Simulation summary

In experiments on AlGa2N3 (alloy, P63mc), the band gap is 4.09 eV (film, photoluminescence peak).
Q: What does WC give for Sn(Ga) in AlGa₂N₃ [No. 44] (25% Sn-doped)?
A: The theoretical largest E_g near the Fermi energy is 1.552 eV and the theoretical ε(lowest unoccupied) − ε(highest occupied) is 0.000 eV.

Q: What does GLLB-SC give for Pb(Sn) in tetragonal BaF₄Sn (1/4 substitution)?
A: The theoretical largest E_g near the Fermi energy is 5.308 eV and the theoretical ε(lowest unoccupied) − ε(highest occupied) is 5.308 eV.

Task: estimate the r²SCANh+D4 result for S(Br) in ordered CdCl₁.₅Br₀.₅ [No. 156] (1/4 substitution).
Answer: theoretical largest E_g near the Fermi energy 3.125 eV, theoretical ε(lowest unoccupied) − ε(highest occupied) 0.000 eV, total spin magnetic moment of the cell 1 Bohr magnetons and maximum spin magnetic moment on a single atom 0.512 Bohr magnetons

Q: What does DFT-PBE give for Pb₆S₅Se [No. 164]?
A: The theoretical largest E_g near the Fermi energy is 0.230 eV and the theoretical ε(lowest unoccupied) − ε(highest occupied) is 0.230 eV.

As measured, undoped Si3N4 (amorphous) has a band gap of 5.0 eV (approximate value).
Task: estimate the HSEsol result for Ce substituting for Si (6-fold site) in Si3N4 [I41/amd] (1 in 12).
Answer: theoretical largest E_g near the Fermi energy 2.995 eV and theoretical ε(lowest unoccupied) − ε(highest occupied) 2.995 eV

In experiments on undoped MgO (magnesia, Fm-3m), the band gap is 7.8 eV.
Q: What does HSE06@PBE give for neutral Oᵢ in wurtzite MgO (36-atom simulation cell)?
A: The theoretical largest E_g near the Fermi energy is 4.976 eV and the theoretical ε(lowest unoccupied) − ε(highest occupied) is 4.976 eV.

Q: What does HSE06@PBE give for La₂LuO₉Y₃ [No. 8]?
A: The theoretical largest E_g near the Fermi energy is 5.442 eV and the theoretical ε(lowest unoccupied) − ε(highest occupied) is 5.442 eV.

Experimentally, O2Si (phase not stated) has a band gap of 9.0 eV (indirect).
Task: estimate the PBE0@PBE result for low cristobalite (O₂Si).
Answer: theoretical largest E_g near the Fermi energy 8.133 eV and theoretical ε(lowest unoccupied) − ε(highest occupied) 8.133 eV